Simulation summary

| formula | symmetry | system | method | remark | result | expt. |
|---|---|---|---|---|---|---|
| In6Se5S | - | ultrathin sheet, uniaxial strain of -2% parallel to the shortest primitive vector | r2SCAN+D3(BJ) | - | mean electron effective mass 0.21 electron masses | - |
| tetragonal Ba2TiZrO6 | P4/mmm | at 6 GPa | rigid-ion Morse (force field) | - | volume 13.4 Å³ per atom | - |
| tetragonal lanthanum niobate | P-4m2 | - | PET-OMat-S+D3(BJ) (machine-learned potential) | - | volume 12.6 Å³ per atom | LaNbO4 (C2/c): volume = 13.85 Å³/atom (diffraction) |
| Tl2NiSnTe4 | I-42m | - | PBEsol | - | density of states within about 0.2 eV of the Fermi level 0.809 states/eV per atom; spin polarisation near the Fermi level -15.03 %; largest spin moment on one atom 0.292 μB | - |
| CuFeSeTe | Pmm2 | +1.6% biaxial strain in the (001) plane | LDA | - | density of states within about 0.4 eV of the Fermi level 0.395 states/eV per atom; largest spin moment on one atom 2.885 μB | - |
| rhombohedral Hg2Zn5S6Se | R3m | under biaxial strain of -1.5% in the (0001) plane | WC | - | energy relative to the unstrained cell 3.414 meV/atom; mean in-plane stress, positive in tension -1.670 GPa | - |
| Ni3Au4 | Cm | no spin | WC | - | density of states within about 0.4 eV of the Fermi level 1.371 states/eV per atom; energy relative to the ferromagnetic start 11.62 meV per Ni atom | - |
| monoclinic Ta2NbAsO10 | Pm | - | PBE | - | volume 13.6 Å³ per atom | - |
| 1T-platinum diselenide | P-3m1 | under biaxial strain of -1% in the (0001) plane | LDA | - | density of states within about 0.2 eV of the Fermi level 0.267 states/eV per atom | - |
| Sn2Pb3SeTe4 | Cm | - | PET-MAD-S 1.6 (machine-learned potential) | - | formation energy -0.45 eV per atom | - |
| cubic SnC7 | P-43m | - | PBE | without LO-TO splitting | highest zone-center phonon frequency 1149 cm⁻¹ | - |
| tetragonal NaLiCl2 | P4/mmm | - | WC | - | shear modulus (Hill average) 17.75 GPa; Young's modulus (Hill average) 44.25 GPa; elastic constant C11 51.67 GPa; elastic constant C12 21.56 GPa; elastic constant C13 13.89 GPa | - |
| monoclinic TaNb2AsP2 | Cm | - | PET-OMat-S (machine-learned potential) | - | shear modulus (Hill average) 102.4 GPa; Young's modulus (Hill average) 259.0 GPa; Poisson's ratio (Hill average) 0.264; longitudinal speed of sound in a polycrystal 6.177 km/s; transverse speed of sound in a polycrystal 3.496 km/s; elastic Debye temperature 453.4 K | - |
| AgScS2 | R3m | - | PBE | - | formation energy -1.22 eV per atom | - |
| monoclinic Pd2HgAg | C2/m | under biaxial strain of -1% in the (010) plane | r2SCAN | - | density of states at the Fermi level 0.443 states/eV per atom; energy relative to the unstrained cell 2.061 meV/atom; mean in-plane stress, positive in tension -1.664 GPa | - |
| cuprite cuprous oxide | - | (110)-plane biaxial strain: +2.4%, cell clamped out of plane | PET-MAD-S 1.6 (machine-learned potential) | - | lowest optical phonon at the zone centre (negative if imaginary) 69.24 cm⁻¹ | - |
| cubic BST50 | Fm-3m | uniaxial strain ∥ [110]: +0.5% | r2SCAN | - | calculated smallest direct gap 2.199 eV | BaSrTi2O6 (alloy, Pm-3m): smallest direct gap = 3.96 eV (film, optical transmittance) |
| rhombohedral indium | R-3m | - | LDA | - | density of states within about 0.4 eV of the Fermi level 0.411 states/eV per atom; highest zone-centre vibration of the computed cell 140.3 cm⁻¹ | - |
| monoclinic PdPtCo2O4 | C2/m | uniaxial strain ∥ [001]: +2% | PBE | - | density of states within about 0.2 eV of the Fermi level 0.213 states/eV per atom; uniaxial stress, positive in tension 4.963 GPa | - |
| orthorhombic SnWO5 | Pmma | under biaxial strain of -2.4% in the (001) plane | rev-vdW-DF2 | - | longest distance from O to its first shell of neighbours 2.195 Å; strain normal to the (001) plane 5.641 % | - |
| cubic nickel germanide | F-43m | - | PBEsol | - | density 6.054 g/cm³; mean distance to the nearest neighbour 2.270 Å; lattice constant a 5.243 Å; shortest distance from Ni to another atom 2.270 Å | - |
| tetragonal LaYAl2O6 | P4/mmm | - | PBE | - | bulk modulus 197 GPa | - |
| tetragonal TaTiIr2 | P4/mmm | - | r2SCAN | doubtful | mean Fermi velocity 4.482 10⁵ m/s | - |
| rhombohedral CaMn3O7 | R-3 | - | PBE+U | - | largest spin moment on one atom 3.160 μB | - |